{"compound": "Ti3Ru8Al", "space_group": "R3m", "method": "DFT (r2SCAN)", "density of states within about 0.4 eV of the Fermi level [states/eV per atom]": 1.064}
{"compound": "ordered Ga0.75In0.25N", "space_group": "P3m1", "experiment": "Ga0.75In0.25N (alloy, P63mc): band gap 2.55 eV (film, 105 nm, 295 K, optical transmission)", "method": "GW (G₀W₀@PBE)", "theoretical smallest direct gap [eV]": 1.540}
{"compound": "LiLaZn4Ge4", "space_group": "P4mm", "method": "SevenNet-0 (machine-learned potential)", "volume [Å³ per atom]": 19.6}
{"compound": "ordered LiIn0.5Ga0.5O2", "space_group": "C2/m", "method": "DFT (PBEsol)", "mean electron mass [electron masses]": 0.35}
{"compound": "alpha-Tl", "experiment": "bulk modulus 35.9 GPa (hcp)", "method": "revPBE+D3(BJ)", "bulk modulus [GPa]": 31}
{"compound": "HfMn", "space_group": "P-6m2", "method": "DFT (PBEsol)", "remark": "not the ground state", "density of states within about 0.2 eV of the Fermi level [states/eV per atom]": 0.902, "mean Fermi velocity [10⁵ m/s]": 2.802, "spin polarisation near the Fermi level [%]": -10.10, "largest spin moment on one atom [μB]": 3.342}
{"compound": "WMoS4", "system": "sheet, +0.8% uniaxial strain along a shortest lattice vector", "method": "HSE06@PBE", "theoretical band gap [eV]": 2.36}
{"compound": "rock-salt YS", "system": "in the ErS lattice", "method": "DFT (PBE)", "density of states within about 0.2 eV of the Fermi level [states/eV per atom]": 0.473, "mean Fermi velocity [10⁵ m/s]": 8.428}
{"compound": "Hf3Nb3C2N4", "space_group": "C2/m", "system": "C2/m order with 33% unlike pairs", "method": "optB88-vdW", "theoretical band gap [eV]": 0.00}
{"compound": "ordered Si0.5Ge0.25Sn0.25", "space_group": "Pm", "system": "+3% biaxial strain parallel to (010)", "method": "GFN1-xTB (tight binding)", "volume [Å³ per atom]": 24.4}
{"compound": "ε-Ag3Sn", "space_group": "Pmmn", "system": "+2.4% biaxial strain parallel to (010)", "experiment": "Ag3Sn (Pmmn): a = 2.99, c = 4.81 Å (on the paper's own axes); unstrained Ag3Sn (Cu3Ti type (oP8), Pmmn): density 9.93 g/cm³", "method": "DFT (PBE)", "lattice constant a [Å]": 5.014, "lattice constant b [Å]": 5.933, "lattice constant c [Å]": 5.359, "density [g/cm³]": 9.214, "mean distance to the nearest neighbour [Å]": 2.961, "shortest distance from Ag to its first shell of neighbours [Å]": 2.954}
{"compound": "ordered AlP0.5As0.25Sb0.25", "space_group": "Pm", "method": "DFT (r2SCAN)", "longitudinal speed of sound in a polycrystal [km/s]": 6.379, "transverse speed of sound in a polycrystal [km/s]": 3.655, "elastic Debye temperature [K]": 423.9}